compound & space group & system & theory & mean atomic volume [Å^3/atom] & measured \\
\hline
Mn$_{16}$TiSi$_{15}$O$_{48}$ & #1 & - & PBE0 & 11.7 & - \\
CaPt$_{3}$Cu$_{2}$ & #191 & - & r2SCAN & 16.9 & - \\
SrSb$_{2}$O$_{4}$ & #12 & - & r2SCAN+rVV10 & 18.0 & - \\
TaWSi & #62 & - & r2SCAN & 15.4 & - \\
Al$_{2}$WO$_{6}$ & #162 & - & r2SCAN & 9.3 & - \\
V$_{4}$GaSnC$_{2}$ & #187 & - & r2SCAN & 12.6 & - \\
Cu$_{2}$GeO$_{3}$ & #9 & - & B3LYP & 13.4 & - \\
PdBi & #194 & - & r2SCAN+rVV10 & 22.3 & volume = 22.04 Å³/atom (diffraction) \\
CrVS$_{3}$ & #148 & - & r2SCAN & 17.3 & - \\
silver tetrathioarsenate & #31 & - & r2SCAN+rVV10 & 21.8 & volume = 22.33 Å³/atom (diffraction) \\
Sc3Ir2In3 & P-62m & - & r2SCAN & 19.7 & - \\
Li$_{6}$Si & #166 & - & r2SCAN & 16.7 & - \\
beta-cobalt(II) pyrophosphate & - & - & r2SCAN & 10.8 & volume = 11.36 Å³/atom (298 K, diffraction) \\
Ir$_{2}$Hg$_{2}$B & #63 & - & r2SCAN & 15.2 & - \\
NaZr$_{63}$ & #229 & - & MS2 & 22.7 & - \\
CaPt$_{5}$Si$_{12}$ & #12 & - & r2SCAN & 16.7 & - \\
TcBe$_{4}$Cd$_{3}$Sn$_{8}$P$_{16}$ & #82 & - & r2SCAN & 22.2 & - \\
OsW$_{23}$N$_{48}$ & #21 & - & r2SCAN & 20.7 & - \\
La$_{2}$CoGaO$_{6}$ & #148 & - & r2SCAN+rVV10 & 11.3 & - \\
MnNi$_{3}$Ga & #65 & - & r2SCAN & 11.6 & - \\
BiTeS & C2/m & - & r2SCAN+rVV10 & 30.4 & - \\
calcium tellurate & #60 & - & r2SCAN+rVV10 & 13.7 & CaTeO4 (Pna21): volume = 16.87 Å³/atom (293 K, diffraction) \\
Sr2CuN2 & I4/mmm & - & r2SCAN & 18.3 & - \\
Sc2RhGa & P4/mmm & - & r2SCAN+rVV10 & 17.5 & - \\
Cd3ZnSe4 & P-43m & - & r2SCAN & 27.2 & - \\
CdIn4As4Se & Cm & - & r2SCAN & 28.6 & - \\
CdAlSbTe & Pmm2 & - & r2SCAN+rVV10 & 31.7 & - \\
NaBaAlH6 & P21/c & - & r2SCAN & 13.0 & - \\
La$_{5}$Pb$_{2}$As & #55 & spin polarization neglected & r2SCAN+rVV10 & 33.2 & - \\
orthorhombic sodium tantalum oxide & #62 & - & HSE06 & 11.8 & volume = 11.74 Å³/atom (diffraction) \\
Ni$_{6}$O$_{7}$ & #2 & - & r2SCAN & 9.4 & - \\
Sr$_{2}$Cu$_{3}$ & #64 & spin polarization neglected & r2SCAN & 22.6 & - \\